Calculated properties

GGA-PBEsol run on Ni3Ag5 [No. 38] finished: mean atomic volume = 14.3 Å3/atom
GGA-PBEsol run on LiNbPt2 [P4/mmm] finished: mean atomic volume = 14.2 Å3/atom
rVV10 run on SnFI [No. 62] finished: mean atomic volume = 27.0 Å3/atom
PET-OMAD-S (machine-learned potential) run on ordered In0.5Ga2.5BP4 [No. 160], -1.6% uniaxial deformation along [0001] finished: mean atomic volume = 18.3 Å3/atom
r2SCAN+rVV10 run on C4H16B5NO11 [No. 1], ε_biax = +0.75% in the (001) plane finished: mean atomic volume = 9.1 Å3/atom; vs measured: unstrained C4H16B5NO11 (P1): volume 9.50 Å³/atom (120 K, diffraction)
rVV10 run on C20H17N3O3 [No. 1], 1 GPa finished: mean atomic volume = 9.0 Å3/atom; vs measured: C20H17N3O3 (P1) at ambient pressure: volume 10.45 Å³/atom (293 K, diffraction)
DFT-LDA run on CoFe2B2 [No. 127] (remark: doubtful: it relaxed to a cell whose proportions differ from the given one's by over 8%) finished: mean atomic volume = 7.8 Å3/atom
r²SCAN run on Ru3Nb [No. 139] finished: mean atomic volume = 14.6 Å3/atom